Computed values

crystal, space group, measured, method, volume [Å³/atom]
AlSb, F-43m, volume = 28.86 Å³/atom (diffraction), r2SCAN, 29.6
GeSiO4, "Cmmm, no. 65", -, vdW-DF, 9.2